According to HSE, the (11-20) surface of CuPt-ordered InGaSb2 (R3m) (6.8 Å film) has an ionization energy of 4.97 eV.
According to PBE0@PBE, a two-dimensional (2D) nanosheet of tetradymite-type Bi₂Se₂Te (1 monolayer) has an ionization energy of 6.57 eV.
According to GGA-PBE, a two-dimensional (2D) nanosheet of FISr has an ionization energy of 6.76 eV.
At the PBE+D3 level, a two-dimensional (2D) nanosheet of N₂PbSi (P3m1, trigonal) (1 monolayer) (remark: doubtful) shows an ionization energy of 5.87 eV.
According to GGA-PBE, a (11-20) slab of Cs₂O (~8 Å thick, outermost Cs replaced by Rb) has an ionization energy of 1.83 eV.
According to PBE0@PBE, a (0 1 0)-oriented surface of ordered Rb₀.₄K₀.₆Cl (C2/m, monoclinic) (8.0 Å thick layer) has an ionization energy of 6.87 eV.
At the HSE06+D3(BJ) level, a (1 1 0)-oriented surface of LuN (Fm-3m, cubic) (10.1 Å thick layer) shows an ionization energy of 3.67 eV.
In experiments on Te (P3121), the ionisation energy is 4.9 eV (photoemission threshold). At the HSE06+D3(BJ) level, a (0001)-oriented surface of Te-I (6.0 Å thick layer) shows an ionization energy of 6.00 eV.
According to GGA-PBEsol, a (10-11)-oriented surface of hexagonal La₂O₃ (P-3m1, trigonal) (8.9 Å thick layer) has an ionization energy of 2.35 eV.
At the WC level, a (1 1 0)-oriented surface of schiavinatoite (BNbO₄) (4.4 Å thick layer) shows an ionization energy of 7.70 eV.
At the MS2 level, a (1 1 0)-oriented surface of ordered K₀.₅Na₀.₅LiTe (Pmma, orthorhombic) (9.3 Å thick layer) shows an ionization energy of 4.41 eV.
At the r²SCAN level, a (1 1 0)-oriented surface of ordered PbS₀.₅Se₀.₅ (P4/mmm, tetragonal) (9.0 Å thick layer) shows an ionization energy of 4.42 eV.
In the lab, S2W (R3m) shows an ionisation energy of 5.74 eV (film, 1 layer). According to HSE06@PBE, a two-dimensional (2D) nanosheet of tungstenite (S₂W) (P6₃/mmc, hexagonal) (1 monolayer) has an ionization energy of 5.88 eV.
At the GGA-PBE level, the point defect Si(As) (site 3 of 3) in a sheet of ordered GeAs₀.₅P₀.₅ (x_Si = 16.7%) (remark: doubtful) shows an ionization energy of 5.36 eV.
At the HSE06@PBE level, a (11-20)-oriented surface of LiNbO3-type LiO₃Ta (7.8 Å thick layer) shows an ionization energy of 8.20 eV.
At the SCAN level, a (0 0 1)-oriented surface of rock-salt FNa (Fm-3m, cubic) (9.3 Å thick layer) shows an ionization energy of 7.23 eV.